DFT results

HSE06 hybrid DFT predicts that empressite (AgTe) has a volume of 26.9 Å³ per atom. In the lab, it shows a volume of 25.74 Å³/atom (diffraction).
HSE06+D3 gives tetragonal Sr₂ZnSn₂OS₆ (#113) an energy of formation of -1.40 eV per atom.